Simulation summary

KPd2Se3 (P-3m1) / r²SCAN+rVV10, without spin-orbit coupling, averaged at 300 K, over all directions / mean hole effective mass mh*: 1.22 m₀
LiCuO2 (#47) / r²SCAN+U / average volume per atom: 13.8 Å3/atom
KAcTe2 (#227) / r²SCAN+rVV10 / maximum acousto-optic figure of merit M2 for longitudinal waves: 24.32 10⁻¹⁵ s³/kg / Brillouin figure (n⁷p²/ρv)_max: 498 10⁻⁹ m² s/kg / pressure dependence of the mean index of refraction d⟨n⟩/dP: 26.07 10⁻³ per GPa / maximum stress-optic constant C: 16.74 per TPa
Na3AlF6 (#146) / DFT (r2SCAN) / maximum thickness-extensional electromechanical coupling k_t²: 17.5 % / maximum longitudinal piezoelectric strain coefficient: 24.6 pC/N / maximum longitudinal piezoelectric constant e33: 0.95 C m⁻² / largest transverse piezoelectric stress coefficient e31,f of a film clamped in plane: 0.71 C m⁻² / maximum piezoelectric voltage constant g33: 258.6 mV m/N / (e31,f²/ε)_max: 5.9 GPa
TlAlO2 (#155) / r²SCAN+rVV10 / D_calc: 7.47 g/cm^3 / ΔE vs. competing phases: -3 meV/atom / energy of cohesion: 5.30 eV/atom
Lu2O3 (#206) / DFT (r2SCAN) / average volume per atom: 14.1 Å3/atom [measured: volume 14.04 Å³/atom (diffraction)]
Cr4Al (#166) / DFT (r2SCAN) / site magnetic moment (max.): 2.48 μ_B / saturation magnetic polarisation Js: 0.00 T / ferromagnetic stabilization energy relative to the lowest competing magnetic order: -300 meV per magnetic atom
Y5In2O2 (Imma) / DFT (r2SCAN) / formation enthalpy: -1.68 eV/atom
CdIn (102) (#129) / r²SCAN+rVV10 / vacuum work function: 4.01 eV
ordered In0.5Ga0.5P (#31) / r²SCAN+rVV10 / total magnetic moment per atom: 0.00 μ_B/atom
Cs2CuNbTe4 (#5) / Boltzmann equation in r²SCAN / wave-like tunneling fraction of the lattice thermal conductivity at 300 K from the Boltzmann transport equation with r2SCAN: 15.30 % / lattice thermal conductivity anisotropy ratio κ_max/κ_min at 300 K (BTE, r2SCAN): 4.26 / smallest principal value of the lattice thermal conductivity tensor at 300 K from the Boltzmann transport equation with r²SCAN: 0.21 W m⁻¹ K⁻¹ / r2SCAN Boltzmann-equation mean phonon linewidth relative to frequency at 300 K: 5.68 % / orientationally averaged κ_lat at 300 K from r2SCAN: 0.48 W m⁻¹ K⁻¹
Mg3V2O8 (Cmce) / hybrid DFT (HSE06) / computed direct gap Eg^dir: 5.11 eV / D_calc: 3.51 g/cm^3 / ΔE vs. competing phases: -21 meV/atom [measured: optical gap 3.85 eV (fundamental absorption boundary, optical absorption), density 3.473 g/cm³ (orthorhombic, calculated crystallographic density)]